Crystal	Symmetry	Case	Functional	Remark	Result	measured
blue gold (AuIn2)	-	-	GGA-PBEsol	-	average volume per atom 23.4 Å³/atom	volume 22.91 Å³/atom (diffraction)
Ta2Si	I4/mcm, #140	-1.2% biaxial strain in the (110) plane	r²SCAN	-	(110) out-of-plane strain 0.863 %	-
C3Si4Ge7	R3m, #160	-	r²SCAN	-	computed energy gap 0.00 eV	-
Ti2VSi3	Amm2, #38	+0.8% biaxial strain in the (100) plane	r²SCAN	-	lattice parameter along the a axis 3.533 Å; b-axis lattice constant 3.774 Å; cell length c 12.56 Å; mass density 4.579 g/cc; average nearest-neighbor distance ⟨dNN⟩ 2.591 Å; d_min(Ti–first shell) 2.585 Å	-
SnSc2Se4	R-3m, #166	-	HSE	-	computed direct band gap 1.588 eV; hole conductivity effective mass (directional harmonic mean) 0.617 m_e	-
ordered Mg0.5Cd0.5S0.75Se0.25	Cm, #8	-	GGA-PBEsol	-	bulk modulus B 57 GPa	-
Sn2GeSi5	P3m1	+0.8% biaxial strain in the (0001) plane	GGA-PBEsol	without LO-TO splitting	highest Γ-point phonon frequency 448 1/cm	-
CdZrN2	R-3m, #166	-	HSE	-	computed energy gap 2.68 eV	-
Ta3InB	Pm-3m, #221	on the lattice of Zr3InB	HSE	-	DOS within ~0.2 eV of EF 1.091 states/eV per atom	-
Pb2CdSnTe4	P4mm, #99	-1.6% biaxial strain in the (110) plane	r²SCAN	-	lattice parameter along the a axis 4.505 Å; cell length c 12.50 Å; mass density 7.566 g/cc; average nearest-neighbor distance ⟨dNN⟩ 3.047 Å; d_min(Pb–first shell) 3.138 Å; longest Pb–X distance (X = first-shell neighbor) 3.303 Å	-
ordered AlP0.25As0.5Sb0.25	P-42m, #111	-	GAM	-	formation enthalpy 0.22 eV atom⁻¹	-
ordered YSe0.5S0.5	R3m, #160	-	GGA-PBEsol	-	DOS within ~0.4 eV of EF 0.254 states/eV per atom; highest zone-center phonon frequency of the computed cell 328.1 1/cm	-
Na2ZnGeSeS3	Cm, #8	-	r²SCAN	-	CBM effective mass 0.28 m_e	-
TiCuRhGa	F-43m	-	r2SCAN+SOC	-	computed energy gap 0.00 eV	-
AlGaTe3	Cc, #9	-	HSE	-	computed direct band gap 1.442 eV	-
TiNb5	P-6m2, #187	-	HSE	-	computed energy gap 0.00 eV	-
In2Al5As7	R3m, #160	-	GGA-PBEsol	without LO-TO splitting	highest Γ-point phonon frequency 377 1/cm	-
Ca3AlN3	P4/mmm, #123	-	WC	-	minimum optical phonon frequency ω_min at the Γ point (imaginary modes negative) 121.7 1/cm	-
CaThI2Br4	C2, #5	-	r2SCAN+D3(BJ)	-	average volume per atom 38.8 Å³/atom	-
LaY2O4I	P4/mmm, #123	on the lattice of LaSb2O4I	HSE	without LO-TO splitting	highest Γ-point phonon frequency 564 1/cm	-
GaAlNP	Pmc21, #26	-	HSE	-	computed direct band gap 1.222 eV	-
BaO4I2	Ccce, #68	-	SevenNet-l3i5 (machine-learned potential)	doubtful: the cell is unstable against strain in DFT	shear modulus (VRH average) 10.66 GPa; isotropic Young's modulus in the Voigt–Reuss–Hill (VRH) scheme 27.68 GPa; Voigt-Reuss-Hill Poisson ratio ν_VRH 0.298; polycrystalline longitudinal sound velocity 2.843 km/s; polycrystalline transverse sound velocity 1.525 km/s; Debye temperature ΘD from the average sound velocity 176.9 K	-
Cd6S5Te	Cm, #8	-	GGA-PBEsol	-	shear modulus (VRH average) 16.69 GPa; isotropic Young's modulus in the Voigt–Reuss–Hill (VRH) scheme 45.59 GPa; Voigt-Reuss-Hill Poisson ratio ν_VRH 0.365; polycrystalline longitudinal sound velocity 3.930 km/s; polycrystalline transverse sound velocity 1.809 km/s	-
Ag3C3N3TeS2	Cm	-	GGA-PBEsol	doubtful: it relaxed to a cell whose proportions differ from the given one's by over 8%	CBM effective mass 0.50 m_e	-
IrPt2Cu	Pmmm	-	LDA	-	DOS within ~0.2 eV of EF 1.085 states/eV per atom; mean Fermi speed 2.899 10⁵ m/s	-
CuCdAlS3	Cm, #8	-	HSE	-	computed energy gap 1.93 eV	-
Cs2AuAs	Cmcm, #63	at 4 GPa	GGA-PBEsol	-	minimum optical phonon frequency ω_min at the Γ point (imaginary modes negative) 44.83 1/cm	-
Sc4Si3	I-43d, #220	-	PET-OMat-S (machine-learned potential)	-	bulk modulus B 84 GPa	-
Li2TlSbO4	I-42m	-	HSE	-	average volume per atom 14.5 Å³/atom	-
MgSn5	P-62m, #189	+2.25% uniaxial strain along [0001], other dimensions held	GGA-PBEsol	-	average nearest-neighbor distance ⟨dNN⟩ 3.257 Å; longest Sn–X distance (X = first-shell neighbor) 3.367 Å	-
ZnSb2Se	R3m	-	rVV10	without LO-TO splitting	highest Γ-point phonon frequency 198 1/cm	-
alpha-Ca	-	-1.5% uniaxial strain along [111]	LDA	-	average volume per atom 37.6 Å³/atom	unstrained Ca (Fm-3m): volume 43.63 Å³/atom (299 K, diffraction)